formula & space group & case & theory & remark & result & experiment \\
\hline
Mo3NbSe6Te2 & P1 & Se-site Sb (site 1 of 6), 1 in every 12 substituted & HSE06+D3(BJ) & doubtful: the average over energy may be far from the value at the Fermi level itself, and can even change the other way & average DOS within approximately ±0.4 eV of the Fermi level 0.265 states/eV per atom & - \\
copper hafnium phosphide (Cu2HfP2) & P-3m1 & - & HSE & - & average DOS within approximately ±0.4 eV of the Fermi level 0.086 states/eV per atom & - \\
Se2Te2TiZr & Pm & - & r2SCAN+D3(BJ) & - & average DOS within approximately ±0.4 eV of the Fermi level 0.333 states/eV per atom & - \\
La3Pt2Zn4 intermetallic & C2/m & - & vdW-DF-cx & - & average DOS within approximately ±0.4 eV of the Fermi level 0.731 states/eV per atom & - \\
zirconium titanium nickel silicide (Zr3Ti4NiSi8) & Pm & - & GGA-PBEsol & doubtful: the average over energy may be far from the value at the Fermi level itself, and can even change the other way & average DOS within approximately ±0.4 eV of the Fermi level 0.480 states/eV per atom & - \\
GeMoPt2Si2 & Pmc2_1 & - & HSE & - & average DOS within approximately ±0.4 eV of the Fermi level 0.175 states/eV per atom & - \\
B2 MnPd & Pm-3m & Mn-site Cr, 1 in every 16 substituted & GGA-PBEsol & - & average DOS within approximately ±0.4 eV of the Fermi level 0.672 states/eV per atom; spin polarisation in the vicinity of the Fermi level -4.97 %; net spin magnetic moment per cell 0.165 μB; largest local spin magnetic moment μ_spin 3.866 μB & - \\
cubic perovskite BaMoO3 & Pm-3m & Ba-site Na, dopant: Na, 25% & r²SCAN & - & average DOS within approximately ±0.4 eV of the Fermi level 0.346 states/eV per atom & - \\
AsC2SeTi4 & P-6m2 & neutral missing Ti atom (site 1 of 2), supercell size: 32 atoms & GGA-PBEsol & - & average DOS within approximately ±0.4 eV of the Fermi level 0.475 states/eV per atom & - \\
ruthenium silicide (Ru2Si) & Pnma & Ru-site Pb (site 1 of 2), dopant: Pb, 6.25% & r²SCAN & - & average DOS within approximately ±0.4 eV of the Fermi level 0.706 states/eV per atom & - \\
yttrium palladium silicide (YPd5Si) & P4/mmm & - & WC & - & average DOS within approximately ±0.4 eV of the Fermi level 0.173 states/eV per atom & - \\
PdPS & P213 & neutral P interstitial, 24-atom cell & HSE & - & average DOS within approximately ±0.4 eV of the Fermi level 0.326 states/eV per atom & - \\
Co2Pt6Ni intermetallic & Fmmm & neutral missing Pt atom (next to 3 Co, 1 Ni and 8 Pt), supercell size: 27 atoms & r²SCAN & - & average DOS within approximately ±0.4 eV of the Fermi level 0.801 states/eV per atom; spin polarisation in the vicinity of the Fermi level -43.36 %; net spin magnetic moment per cell 21.64 μB; largest local spin magnetic moment μ_spin 2.347 μB & - \\
Ir2Ni intermetallic & Pnma & neutral missing Ni atom, supercell size: 24 atoms & r²SCAN & - & average DOS within approximately ±0.4 eV of the Fermi level 1.284 states/eV per atom & - \\
niobium selenide (NbSe5) & - & nanosheet & HSEsol & - & average DOS within approximately ±0.4 eV of the Fermi level 0.222 states/eV per atom & - \\
Cr3Si-type AlNb3 & - & Nb-site Bi, 1 in every 24 substituted & HSE & - & average DOS within approximately ±0.4 eV of the Fermi level 0.732 states/eV per atom & - \\
D019 Fe3Ge & - & - & HSE & - & average DOS within approximately ±0.4 eV of the Fermi level 0.336 states/eV per atom; spin polarisation in the vicinity of the Fermi level -35.92 %; largest local spin magnetic moment μ_spin 3.105 μB & ordered moment = 2 μB (hexagonal kagome, Mn3Sn type, for Fe) \\
hafnium zirconium nitride (HfZr6N7) & I4/mmm & N-site C (site 1 of 4), dopant: C, 14.3% & TM & - & average DOS within approximately ±0.4 eV of the Fermi level 0.305 states/eV per atom & - \\
Al2C5Si2Zr2 & R-3m & C-site O (4-fold site), 1 in every 15 substituted & MS-PBEl & - & average DOS within approximately ±0.4 eV of the Fermi level 0.153 states/eV per atom & - \\
CaMg14Hf intermetallic & P-6m2 & neutral missing Mg atom (next to 2 Hf and 10 Mg), supercell size: 32 atoms & GGA-PBEsol & - & average DOS within approximately ±0.4 eV of the Fermi level 0.588 states/eV per atom & - \\
S4Se4TaW3 & Cm & Se-site Sb (site 1 of 4), dopant: Sb, 12.5% & r2SCAN+D3(BJ) & - & average DOS within approximately ±0.4 eV of the Fermi level 0.254 states/eV per atom & - \\
FeZn13 & C2/m & Ga substituting for Zn (site 1 of 5), 7.69% Ga & r2SCAN+rVV10 & - & average DOS within approximately ±0.4 eV of the Fermi level 0.251 states/eV per atom & - \\
yttrium gold silicide (YAuSi) & P-6m2 & neutral missing Au atom, supercell size: 36 atoms & MS1 & - & average DOS within approximately ±0.4 eV of the Fermi level 0.527 states/eV per atom & - \\
epsilon-Fe & - & substitutional Zn, 1 in every 36 substituted & r²SCAN & - & average DOS within approximately ±0.4 eV of the Fermi level 0.977 states/eV per atom; spin polarisation in the vicinity of the Fermi level -71.09 %; net spin magnetic moment per cell 90.26 μB; largest local spin magnetic moment μ_spin 2.625 μB & - \\
ruthenium cobalt silicide (RuCo3Si8) & Fmmm & Co-site Ni (site 2 of 2), 1 in every 6 substituted & TM & - & average DOS within approximately ±0.4 eV of the Fermi level 0.393 states/eV per atom & - \\
Mg2PtPd intermetallic & Cmmm & Pt-site Ni, 1 in every 8 substituted & GGA-PBEsol & - & average DOS within approximately ±0.4 eV of the Fermi level 0.251 states/eV per atom & - \\
hafnium tantalum selenide (HfTaSe) & P4/nmm & Ta-site Nb, 1 in every 8 substituted & r2SCAN+D3(BJ) & - & average DOS within approximately ±0.4 eV of the Fermi level 0.524 states/eV per atom & - \\
Ti2CAs & P63/mmc & Al substituting for As, 25% Al & HSE & - & average DOS within approximately ±0.4 eV of the Fermi level 0.412 states/eV per atom & - \\
Mg4AuCu2Al intermetallic & C2/m & - & HISS & - & average DOS within approximately ±0.4 eV of the Fermi level 0.238 states/eV per atom & - \\
Sc2Co3Ga & R-3m & Ti substituting for Sc, 1 in 8 & PBEsol+U & - & average DOS within approximately ±0.4 eV of the Fermi level 1.242 states/eV per atom & - \\
As3La8PSe4 & R-3m & Se-site S (site 1 of 2), 1 in every 8 substituted & r2SCAN+rVV10 & - & average DOS within approximately ±0.4 eV of the Fermi level 0.422 states/eV per atom & - \\
Ti2FeAl3 intermetallic & P6_3/mmc & neutral Fe on the Ti site, supercell size: 36 atoms & GGA-PBEsol & - & average DOS within approximately ±0.4 eV of the Fermi level 0.917 states/eV per atom; spin polarisation in the vicinity of the Fermi level -3.18 %; net spin magnetic moment per cell 0.850 μB; largest local spin magnetic moment μ_spin 1.912 μB & - \\